{"compound": "ScAlN2", "space_group": "P4/mmm", "method": "HSE03", "theoretical E_g (direct) [eV]": 1.597}
{"compound": "trigonal Mo₂S₃Se", "space_group": "P3m1", "system": "-3% uniaxial strain along [0001]", "method": "GLLB-SC", "theoretical E_g (direct) [eV]": 1.499}
{"compound": "trigonal W₄Se₅Te₃", "space_group": "P3m1", "system": "-1.2% biaxial strain in the (0001) plane", "method": "PBE0@PBE", "theoretical E_g (direct) [eV]": 2.328}
{"compound": "trigonal Na₂CuClBr₂", "space_group": "P3m1", "method": "WC", "theoretical E_g (direct) [eV]": 1.290}
{"compound": "trigonal Te", "space_group": "P3₂21", "experiment": "band gap 0.33 eV", "method": "rVV10", "remark": "doubtful: the gap is so narrow that the bands may be crossed or inverted", "theoretical E_g (direct) [eV]": 0.137}
{"compound": "trigonal MgZnSSe", "space_group": "P3m1", "method": "LAK", "theoretical E_g (direct) [eV]": 2.691}